Calculated properties

NbOsO4 in Cmmm was studied in SCAN, where its theoretical bandgap equals 0.0 eV. Experiment gives unstrained CdTe (F-43m) a band gap of 1.44 eV. zinc-blende CdTe in F-43m (-1.2% uniaxial strain along [111]) was studied in LDA, where its theoretical bandgap equals 0.4 eV. Within GGA-PBE, KCu2VSe4 in Ama2 ((100) biaxial strain, ε = -3%) is found to have a theoretical bandgap of 0.8 eV. orthorhombic perovskite calcium hafnate ((100) biaxial strain, ε = +0.5%) was studied in HSE06@PBE, where its theoretical bandgap equals 6.5 eV.